Calculated properties

formula, space group, case, experiment, functional, remark, result
Zr4PtCu, I422, -, -, PBEsol, -, heat of formation -0.47 eV atom⁻¹
cubic BN, -, shear strain of +1.2% between the [110] and [001] directions, -, HSE06, -, ⟨dNN⟩ 1.550 Å; min. N–1NN distance 1.550 Å; distance from N to its farthest first-shell neighbor 1.566 Å
cubic UGa₃, Pm3̄m, -, "band gap 0 eV (a metal, no gap)", HISS, -, calculated band gap 0.00 eV
L12 FePd₃, -, -, "band gap 0 eV (a metal, no gap)", HISS, -, calculated band gap 0.00 eV
double perovskite Cs₂NaYbCl₆, -, biaxially strained by -1.2% in the (001) plane, -, SOGGA11-X, 4f levels left out, "calculated direct gap Eg,dir 8.468 eV"
trigonal MgLaCo₂Sb₂, P3̄m1, -, -, PET-OMat-S (machine-learned potential), -, minimum optical phonon frequency ω_min at the Γ point (imaginary modes negative) 97.26 cm^-1
monoclinic NiPdSn₂, P2₁/m, -, -, HSE06, -, average DOS within approximately ±0.2 eV of the Fermi level 0.295 states/eV per atom
orthorhombic Ga₃AlPSb₃, Pmm2, -, -, PET-MAD-S 1.6 (machine-learned potential), -, modulus of rigidity (Hill average) 34.41 GPa; modulus of elasticity (Hill average) 85.64 GPa; ν_VRH 0.245; Vickers hardness HV from an empirical formula 5.195 GPa; longitudinal sound velocity vl (polycrystalline) 4.544 km s⁻¹; isotropic aggregate VS 2.642 km s⁻¹